Formula; Symmetry; Case; Functional; Result; lab value
Pb3Zr5; P6_3/mcm, no. 193; (11-22) surface; r2SCAN; surface energy γ 1.38 J m⁻²; -
KNa2YBr6; R3; -; r2SCAN+rVV10; bulk elastic modulus 19 GPa; -
Mg2TeO5; Cmcm, no. 63; -; derived from diffusion Monte Carlo on cohesion (with LDA's fixed nodes) and from the RPA on formation and cohesion (on r2SCAN's orbitals); RPA underestimation of the cohesive energy 0.08 eV/atom; -
Mn2FeB2; P4/mbm; -; r2SCAN, harmonic; "lowest Γ-point optical phonon frequency (r2SCAN, negative if imaginary) 217 cm⁻¹; highest optical phonon frequency at the Gamma point calculated with r2SCAN without LO/TO splitting 704 cm⁻¹; lowest cell-doubling phonon frequency (r2SCAN, negative if imaginary) 143 cm⁻¹; r2SCAN imaginary soft-mode frequency (most negative value, 0 if none) 0 cm⁻¹; phonon cutoff frequency from r2SCAN 704 cm⁻¹; r²SCAN mean phonon frequency 368 cm⁻¹"; -
marcasite-type OsP2; Pnnm; -; HSE06; atomic volume 14.5 A^3/atom; volume 14.45 Å³/atom (120 K, diffraction)
PbCa2O4; Pbam, no. 55; -; G0W0 from r2SCAN; "G0W0-corrected r2SCAN minimum direct band gap 3.32 eV; offset of the smallest direct gap above the band gap in G0W0 starting from r2SCAN 0.19 eV"; -
MnCo3O8; P6_3mc, no. 186; -; r2SCAN+U; "largest site-resolved magnetic moment 2.63 μ_B; μ0M 0.00 T"; -
La2SrTe4; I-42d, no. 122; -; r2SCAN+rVV10; enthalpy of formation -1.93 eV/atom; -
Mg5Se4S; Immm, no. 71; -; r2SCAN+rVV10; "density 3.95 g/cm^3; formation energy with respect to competing phases 8 meV atom⁻¹; cohesive energy (E_coh) 3.81 eV/atom"; -
Ni2ThH6; P6/mmm, no. 191; -; r2SCAN; enthalpy of formation -0.40 eV/atom; -
Mn4LaSi2; Cmmm, no. 65; -; r2SCAN; "density 5.54 g/cm^3; formation energy with respect to competing phases 41 meV atom⁻¹; cohesive energy (E_coh) 4.15 eV/atom; density of states at the Fermi energy 0.53 per eV per atom"; -
BaMgPF; P4/nmm; -; r2SCAN; atomic volume 22.2 A^3/atom; -
olivine FeMnSiO4; -; -; the RPA on the spins' coupling (on r2SCAN+U's orbitals); RPA energy difference ΔE = E(AFM) − E(FM) -21 meV per magnetic atom; -
WHfO4; C2/m, no. 12; (31-1) surface; r2SCAN; surface energy γ 1.38 J m⁻²; -
Cd3TeS2; Cc, no. 9; -; r2SCAN+rVV10; atomic volume 27.9 A^3/atom; -
PdSrSb; P-6m2, no. 187; -; r2SCAN+rVV10; net magnetization 0.00 μB per atom; -
SrFeSbO5; Pbam; -; r2SCAN+U; enthalpy of formation -2.13 eV/atom; -
NiSc3Si3; C2/m, no. 12; -; r2SCAN; "elastic shear modulus 77 GPa; tensile modulus 191 GPa"; -
ZnMg3Te4; P-43m, no. 215; -; AMSET (on r2SCAN's bands); "electron mobility in the cell 181.5 cm2/V·s; hole mobility in the cell 24.8 cm2/V·s"; -
hexagonal NiCsF3; P6_3/mmc, no. 194; -; r2SCAN+DMFT at 600 K; magnetic-ion contribution to the states at the poorer edge of that gap 79 %; -
C12TeF10; P2_1, no. 4; -; diffusion Monte Carlo on cohesion (with LDA's fixed nodes, against r2SCAN+rVV10); cohesive energy correction ΔE_coh from diffusion quantum Monte Carlo -0.11 eV/atom; -
MgTaN2; I41/amd; -; r2SCAN+DMFT at 600 K; minimum of the magnetic-ion character at the VBM and at the CBM (DMFT, 0 if gapless or if the gap is set by a wide band) 0.00 %; -
BaCaVO9P2; P2_1/c, no. 14; -; r2SCAN+U; bulk elastic modulus 86 GPa; -
Pt2La; Cmmm, no. 65; -; r2SCAN; net magnetization 0.00 μB per atom; -
half-Heusler SnPtZr; -; (100) surface; r2SCAN; surface energy γ 1.94 J m⁻²; -
Pd5Mn3; Cmmm, no. 65; -; r2SCAN; "density 9.75 g/cm^3; formation energy with respect to competing phases 2 meV atom⁻¹; cohesive energy (E_coh) 4.25 eV/atom; density of states at the Fermi energy 0.29 per eV per atom"; -
Au4Ti; I4/m, no. 87; -; r2SCAN; "largest site-resolved magnetic moment 0.57 μ_B; μ0M 0.00 T; abs(P(EF)) 0.00 %; energy change from FM to the most stable non-FM ordering -13 meV per magnetic atom"; -
TiAsTe; Immm, no. 71; -; r2SCAN; enthalpy of formation -0.76 eV/atom; -
Ta2BC; Cmcm, no. 63; -; r2SCAN; "elastic shear modulus 179 GPa; tensile modulus 449 GPa"; -
VFe3Si2; C2/m; -; r2SCAN; bulk elastic modulus 231 GPa; -
NaBr; P6_3/mmc, no. 194; -; diffusion Monte Carlo on cohesion (with LDA's fixed nodes, against r2SCAN); cohesive energy correction ΔE_coh from diffusion quantum Monte Carlo 0.11 eV/atom; -
PdIrO4; P2/m; -; r2SCAN; enthalpy of formation -0.72 eV/atom; -